How well do first-principles methods describe CaB2O4 (Pccn)?

Density: measured: 2.885 g/cm³ (II, high-pressure form); 2.89 g/cm³ (calciborite, calculated from X-ray cell) | calculated: r2SCAN 3.28 g/cm³
Volume: measured: 10.35 Å³/atom (diffraction) | calculated: r2SCAN 9.1 Å³/atom